DFT results

At the r²SCAN level, an AlCdAgTe3(105) slab (space group I-42d, tetragonal) (remark: perhaps lowered by a distortion) shows a surface energy of 0.3 J/m2. According to r²SCAN, Be2ZnTe3 (space group Cc, monoclinic) has a volume of 24 Å³/atom. At the G0W0 from r2SCAN level, silica (SiO2) (space group Cm, monoclinic) (start: r²SCAN) shows a least direct gap by G0W0 from r2SCAN of 9.81 eV and an excess of the least direct gap over the band gap by G0W0 from r2SCAN of 0.00 eV. As measured, SiO2 (P42/mnm) has an optical gap of 8.75 eV (single crystal, 290 K, optical absorption threshold). At the r2SCAN+rVV10 level, Zr2PbN (space group P63/mmc) shows a bulk modulus of 142 GPa. According to G0W0 from r2SCAN, potassium metathioborate (KBS2) (space group R-3c, rhombohedral) has a calculated band gap by G0W0 of 4.88 eV. At the r²SCAN level, an Al8Ir2V(010) slab (space group Immm, orthorhombic) shows a work function of 3.6 eV. According to RPBE, a Ni4Nb(121) slab (space group I4/m, tetragonal) (slab: large) has an adsorption energy of H by RPBE of -0.58 eV, an adsorption energy of S by RPBE of -2.14 eV and an adsorption energy of H less that of S by RPBE of 1.56 eV. At the r²SCAN level, a Cu3SrSi2(20-21) slab (space group P6/mmm, hexagonal) shows a surface energy of 0.8 J/m2.